Calculated properties

## rhombohedral Pt3Cu3Al2 (No. 166)
PET-OMat-S (machine-learned potential) results
formation energy from the elements: -0.50 eV atom⁻¹

## Ti2Ta2NbCo5 (P4/mmm)
WC results
DOS near EF (about ±0.2 eV): 1.145 states/eV per atom

## monoclinic RbGeBrI2 (No. 8)
PBEsol0 results
calculated smallest direct gap: 1.939 eV

## Ti2Mo3Ni (Cm)
PBE results
d_min(Mo–first shell): 2.597 Å
largest Mo–ligand distance in the first coordination shell: 3.051 Å

## silver subfluoride (Ag2F) (P-3m1)
LDA results
DOS near EF (about ±0.2 eV): 0.122 states/eV per atom

## trigonal Nb2N (No. 162), with the lattice vectors of V2N
r²SCAN results
DOS near EF (about ±0.2 eV): 0.275 states/eV per atom

## B2 CuSc (No. 221)
PBE results
mass density: 5.198 g/cm^3
average nearest-neighbor distance ⟨dNN⟩: 2.824 Å
lattice parameter a: 3.261 Å
average distance from the Sc site to its 8 nearest neighbors: 2.824 Å
expt.: a = 3.257 Å (experimental lattice constant quoted from earlier work)

## CuS (P42/mmc), at 5 GPa
LDA results
average volume per atom: 16.2 Å3/atom
expt.: CuS (P63/mmc) at ambient pressure: volume 17.01 Å³/atom (diffraction)